First-principles data

## tetragonal Pb$_2$SnO$_4$ (space group P4$_2$/mbc)
DFT-PBE results
lattice parameter a: 8.924 Å
c-axis length: 6.481 Å
experiment: a = 8.728, c = 6.297 Å (tetragonal description, ambient phase, single crystal, single-crystal X-ray diffraction)

## monoclinic Pt$_4$Se$_7$Te (space group Cm), two-dimensional crystal, 2-layer stack
optB88-vdW results
density of electronic states g(E) within roughly 0.2 eV on either side of the Fermi level: 0.201 states/eV per atom

## Mo3B2 (space group P4/mbm), C substituting for B, 1 in 12
r²SCAN+SOC results
remark: doubtful: it includes the strain energy of another functional's geometry
substitution energy E$_{sub}$: 2.0 eV

## monoclinic WMoS$_2$Se$_2$ (space group Pm), two-dimensional crystal, 2-layer stack
r²SCAN+D3(BJ) results
energy of cleavage: 0.5 J/m^2

## Mo2S3Te (space group Cm)
PET-MAD-S 1.6 (machine-learned potential) results
remark: doubtful: it includes the strain energy of another functional's geometry
E$_f$: -0.8 eV per atom

## InGaO3 (space group R-3), (0001) surface, 18.8 Å film
PBE0@PBE results
theoretical direct band gap: 4.027 eV
experiment: bulk InGaO3 (β-Ga2O3 type, C2/m): band gap = 3.3 eV (approximate)

## rhombohedral PdAu(11-20) surface (space group R-3m), 4.2 Å slab
DFT-PBEsol results
work function: 5.1 eV

## tetragonal Ba$_2$RuTaO$_6$ (space group P4/mmm)
MACE-MPA-0 (machine-learned potential) results
V/N: 14 Å^3/atom

## Zn3GeO4 (space group R3m), (11-20) surface, 5.1 Å film
PBEsol+D3(BJ) results
ionization energy: 5.7 eV

## GeS, Cl-for-S substitution (Cl$_\text{S}$) in a sheet, site fraction 1/16
DFT-PBE results
remark: doubtful: the moment doesn't fit the electron count, so bands are partly filled on this k-mesh
theoretical widest band gap in the vicinity of the Fermi level: 0.913 eV
theoretical E$_{gap}$ (HOMO-LUMO): 0.000 eV

## ferroelectric orthorhombic ZrO$_2$(100) surface, 7.9 Å slab
r²SCAN+rVV10 results
remark: doubtful: the cells may differ in a second way, such as a distortion that only some of them made, so their differences needn't come from the stated change
electron affinity: 3.6 eV
experiment: ZrO2 (phase not stated): electron affinity = 2.07 eV

## trigonal MgHg$_2$S$_3$(11-20) surface (space group P3m1), 8.2 Å slab
DFT (r2SCAN) results
ionization energy: 6.1 eV

## orthorhombic HfTaSi (space group Fmmm), Nb-for-Ta substitution (Nb$_\text{Ta}$), 12.5% Nb substitution
vdW-DF-C09 results
density of electronic states g(E) within roughly 0.4 eV on either side of the Fermi level: 0.535 states/eV per atom

## Ti4AlSi3 (space group Pm)
DFT-PBEsol results
density of electronic states g(E) within roughly 0.4 eV on either side of the Fermi level: 0.501 states/eV per atom

## monoclinic Sn$_2$S$_3$Se (space group Cm), two-dimensional crystal, 3-layer stack
rev-vdW-DF2 results
remark: doubtful
electron affinity: 5.4 eV

## wurtzite AlAs(10-10) surface (space group P6$_3$mc), 14.0 Å slab
PBE+D3(BJ) results
electron affinity: 3.7 eV
experiment: AlAs (F-43m): electron affinity = 3.5 eV (300 K)

## Ag3Cr3Se2STe3 (space group Cm)
HSEsol results
remark: doubtful: the step to a band edge, which was taken from another method's bands, may not hold here
theoretical E$_g$: 0.2 eV

## orthorhombic PdAuSn$_8$ (space group C222)
PET-OMAD-S (machine-learned potential) results
remark: without LO-TO splitting
highest Γ-point phonon frequency: 157 cm⁻¹

## MgZn (space group Pmmn), (100) surface, 9.3 Å film
DFT-PBE results
theoretical E$_g$: 0.0 eV
experiment: bulk MgZn (oP4 (AuCd type), Pmma): band gap = 0 eV (a metal, no gap)

## monoclinic YScN$_2$ (space group C2/m), neutral vacant N site (Va$_\text{N}$) (next to 2 Sc and 4 Y), 32 atoms per supercell, pure elements as reference
DFT-PBE results
E$_f$: 3.1 eV

## rhombohedral MgGeN$_2$ (space group R-3m), Sb-for-Mg substitution (Sb$_\text{Mg}$), site fraction 1/7
DFT-PBE results
theoretical widest band gap in the vicinity of the Fermi level: 1.143 eV
theoretical E$_{gap}$ (HOMO-LUMO): 0.000 eV
experiment: MgGeN2 (Pna21): band gap = 4.28 eV (film, optical transmittance)

## monoclinic Ti$_2$TaCo$_3$ (space group Cm), Nb-for-Ta substitution (Nb$_\text{Ta}$) (11-fold site), 25% Nb substitution
DFT-PBEsol results
density of electronic states g(E) within roughly 0.4 eV on either side of the Fermi level: 1.009 states/eV per atom

## orthorhombic ScTi$_3$N$_4$ (space group Cmmm), C-for-N substitution (C$_\text{N}$) (next to 1 Sc and 5 Ti), 25% C substitution
WC results
density of electronic states g(E) within roughly 0.4 eV on either side of the Fermi level: 0.310 states/eV per atom

## delafossite PdCoO2 (space group R-3m), (11-20) surface, 7.2 Å film
DFT-PBEsol results
remark: doubtful: it includes the strain energy of another functional's geometry
E$_{surf}$: 1.7 J/m^2

## Si5C3Ge2 (space group R3m), B substituting for C (site 3 of 3), 8.33% B
DFT-PBEsol results
density of electronic states g(E) within roughly 0.4 eV on either side of the Fermi level: 0.198 states/eV per atom

## rhombohedral CdZnSeTe (space group R3m)
hybrid DFT (HSE06) results
theoretical direct band gap: 1.699 eV

## rhombohedral PbSnTe$_3$(11-20) surface (space group R3m), 4.3 Å slab
PET-OMAD-S (machine-learned potential) results
E$_{surf}$: 0.3 J/m^2

## hexagonal TiNiGa(10-10) surface (space group P-62m), 5.8 Å slab
DFT-PBEsol results
work function: 4.3 eV

## norsethite BaMgC$_2$O$_6$ (space group R-3m)
HSE06@PBE results
theoretical E$_g$: 6.2 eV

## Fe (space group Fm-3m), (001) surface, 11.9 Å film
DFT-PBEsol results
remark: doubtful
work function: 5.0 eV
experiment: Fe (bcc, Im-3m): work function = 4.68 eV (single crystal, (001) face)

## GaNbO4 (space group I-4m2)
vdW-DF-cx results
theoretical E$_g$: 1.8 eV

## trigonal WMoSTe$_3$ (space group P3m1), As-for-S substitution (As$_\text{S}$), site fraction 1/4
MACE-MPA-0 (machine-learned potential) results
remark: doubtful: it includes the strain energy of another functional's geometry
substitution energy E$_{sub}$: 1.4 eV